First-principles data

Q: What does DFT-PBE give for monoclinic MgCuW₂O₈ in P2, monoclinic?
A: The formation enthalpy is -1.99 eV/atom.

Q: What does DFT-PBE give for orthorhombic CuGaSSe in Aem2, orthorhombic?
A: The formation enthalpy is -0.50 eV/atom.

Task: estimate the PET-OMAD-S (machine-learned potential) result for trigonal Sn₃TiS₅Se₃ in P3m1, trigonal (remark: doubtful: it includes the strain energy of another functional's geometry).
Answer: formation enthalpy -0.57 eV/atom

Task: estimate the DFT-r2SCAN result for monoclinic Nb₄Co₇Cu in P2/m, monoclinic (remark: doubtful: it includes the strain energy of another functional's geometry).
Answer: formation enthalpy 0.03 eV/atom

Q: What does MACE-MPA-0 (machine-learned potential) give for Hf3GeO8 in C2/m?
A: The formation enthalpy is -3.18 eV/atom.

Task: estimate the MACE-MPA-0 (machine-learned potential) result for 4H-SiC in P63mc (started as P63mc (form 2)).
Answer: formation enthalpy -0.28 eV/atom
In experiments on it, the formation enthalpy is -66.6 kJ/mol (4H).

Task: estimate the DFT (LDA) result for orthorhombic Pb₂HgTe₃ in Immm, orthorhombic.
Answer: formation enthalpy -0.24 eV/atom

Task: estimate the DFT (LDA) result for Pb2ZrTiO6 in R3m (remark: doubtful: it includes the strain energy of another functional's geometry).
Answer: formation enthalpy -2.68 eV/atom

Task: estimate the optB88-vdW result for monoclinic Co₃Ni₄Ag in P2/m, monoclinic (remark: doubtful: it includes the strain energy of another functional's geometry).
Answer: formation enthalpy 0.18 eV/atom

Q: What does SevenNet-l3i5 (machine-learned potential) give for orthorhombic NbIr in Pmma, orthorhombic?
A: The formation enthalpy is -0.52 eV/atom.

Task: estimate the SCAN result for orthorhombic InGaAsSb in Pmm2, orthorhombic (remark: doubtful: it includes the strain energy of another functional's geometry).
Answer: formation enthalpy -0.21 eV/atom

Q: What does DFT-PBEsol give for rhombohedral GaAl₅N₆ in R3, rhombohedral?
A: The formation enthalpy is -1.37 eV/atom.

Q: What does DFT (LDA) give for monoclinic HfTiBr₈ in P2, monoclinic (remark: doubtful: it includes the strain energy of another functional's geometry)?
A: The formation enthalpy is -1.62 eV/atom.

Q: What does PET-OMat-S (machine-learned potential) give for rhombohedral AgVTe₂ in R-3m, rhombohedral (remark: not the ground state)?
A: The formation enthalpy is -0.11 eV/atom.

Q: What does r2SCAN+rVV10 give for trigonal WSi₃C₄ in P3m1, trigonal (remark: doubtful: it includes the strain energy of another functional's geometry)?
A: The formation enthalpy is -0.03 eV/atom.

Task: estimate the WC result for NiAg in P-6m2 (remark: doubtful: it includes the strain energy of another functional's geometry).
Answer: formation enthalpy 0.31 eV/atom

Task: estimate the DFT (LDA) result for PdNiSi2 in Pmc21 (remark: doubtful: it includes the strain energy of another functional's geometry).
Answer: formation enthalpy -0.59 eV/atom

Q: What does PET-OMat-S (machine-learned potential) give for orthorhombic IrNiRuSi₆ in Imm2, orthorhombic?
A: The formation enthalpy is -0.40 eV/atom.

Q: What does SevenNet-l3i5 (machine-learned potential) give for orthorhombic ZnGeO₂ in Cmc2₁, orthorhombic?
A: The formation enthalpy is -1.11 eV/atom.

Task: estimate the DFT-PBEsol result for tetragonal Y₂AuO₄ in I4/mmm, tetragonal.
Answer: formation enthalpy -2.51 eV/atom

Q: What does DFT (LDA) give for hexagonal TiCu in P-6m2, hexagonal?
A: The formation enthalpy is 0.08 eV/atom.
Experimentally, TiCu (P4/nmm) has a formation enthalpy of -19.2 kJ/mol (powder, high-temperature calorimetry).

Task: estimate the DFT (LDA) result for rhombohedral Li₂Pd₃SSe₈ in R-3m, rhombohedral (remark: doubtful: it includes the strain energy of another functional's geometry).
Answer: formation enthalpy -0.34 eV/atom

Task: estimate the DFT-PBE result for NbZr2CN2 in Immm.
Answer: formation enthalpy -1.31 eV/atom

Q: What does DFT-PBEsol give for trigonal TaNb₃N₄ in P3m1, trigonal?
A: The formation enthalpy is -0.92 eV/atom.